Calculated properties

Crystal  Symmetry  Case  observed  Method  Remark  Result
Ag$_{2}$MgSr  R$\bar{3}$m  -  -  BLYP  -  volume 28 Å³/atom
CSi  P$\bar{6}$m2  uniaxial strain ∥ [11$\bar{2}$0]: +1%  unstrained CSi (3-layer polytype, F-43m): highest zone-centre phonon 795 cm⁻¹ (Raman)  r²SCAN+rVV10  without LO-TO splitting  highest optical phonon frequency at Γ 1013 cm⁻¹
Y4Co2Pt2BC  I4/mmm  -  -  GAM  -  ΔH$_{f}$ -0.2 eV/atom
Ge$_{2}$Hf  Fddd  -  -  LAK  doubtful: it includes the strain energy of another functional's geometry  ΔH$_{f}$ -0.3 eV/atom
O$_{8}$ScV$_{2}$Y  I$\bar{4}$  +1.5% (001) biaxial strain  -  DD-r²SCANH  -  calculated smallest direct gap 4.665 eV
Hf$_{4}$ScTi  Amm2  +1.2% (100) biaxial strain  -  WC  -  density of states within about 0.2 eV of the Fermi energy 0.775 states/eV per atom
Ca2HfS4  I4/mmm  -  -  PBE0  -  calculated smallest direct gap 2.145 eV
Cu$_{2}$GaInO$_{4}$  C2/m  -  -  HSE  -  calculated smallest direct gap 2.157 eV